DFT results

AgHgO (P4/mmm) was studied in revPBE, where its density of states within about 0.2 eV of the Fermi level equals 0.412 states/eV per atom and its mean Fermi velocity equals 5.059 10⁵ m/s.
Within GW (G₀W₀@PBE), ordered AlP0.5As0.5 (P3m1) (ε_biax = +3% in the (0001) plane, all other strains zero) is found to have a theoretical band gap of 2.13 eV.
Within PBEsol, a two-dimensional (2D) nanosheet of Zr3Cl4F2 (in-plane uniaxial ε = -0.75%, ⊥ shortest lattice translation) is found to have an electron affinity of 2.95 eV.
Within WC, tistarite (titanium sesquioxide) (ε_biax = +3% in the (0001) plane, all other strains zero) (remark: doubtful) is found to have a density of states within about 0.2 eV of the Fermi level of 0.377 states/eV per atom.
Within PET-OMAD-S (machine-learned potential), Ga3PAs2 (P3m1) is found to have an elastic constant C44 of 33.76 GPa, a Poisson's ratio (Hill average) of 0.261, a Vickers hardness (empirical estimate) of 5.851 GPa, a longitudinal speed of sound in a polycrystal of 4.923 km/s, a transverse speed of sound in a polycrystal of 2.798 km/s and an elastic Debye temperature of 331.5 K.
A two-dimensional (2D) nanosheet of CrNbTe4 was studied in PBE, where its density of states within about 0.2 eV of the Fermi level equals 0.445 states/eV per atom, its spin polarisation near the Fermi level equals -17.54 % and its largest spin moment on one atom equals 2.498 μB.
brookite titania was studied in r2SCAN, where its theoretical band gap equals 2.72 eV. When it is measured, the band gap is 3.2 eV (brookite, direct).
lithium ditungstate (Li2W2O7) (P-1) (biaxial ε_∥ = +2%, (001) plane) was studied in optB88-vdW, where its volume equals 12.6 Å³ per atom. As measured, unstrained Li2W2O7 (P-1) has a volume of 12.26 Å³/atom (diffraction).
Within PET-OMAD-S (machine-learned potential), 312 MAX phase Ti3C2Ge (-3% uniaxial strain parallel to [1-100]) is found to have a volume of 11.8 Å³ per atom.
Within PBE+D3(BJ), W2MoReS8 (Cm) (biaxial ε_∥ = +1%, (100) plane) is found to have a longest distance from Mo to its first shell of neighbours of 2.415 Å and a strain normal to the (100) plane of -0.433 %.
ordered W0.5Mo0.5S1.5Se0.5 (P3m1) (biaxial ε_∥ = -1.5%, (0001) plane) was studied in PBE+D3(BJ), where its lattice constant a equals 3.135 Å, its lattice constant c equals 12.33 Å, its density equals 7.200 g/cm³, its mean distance to the nearest neighbour equals 2.417 Å, its shortest distance from W to its first shell of neighbours equals 2.396 Å and its longest distance from W to its first shell of neighbours equals 2.518 Å.
Within PBE, Li2TiWO6 (R3) (+2.4% uniaxial strain parallel to [0001]) is found to have a theoretical smallest direct gap of 3.023 eV.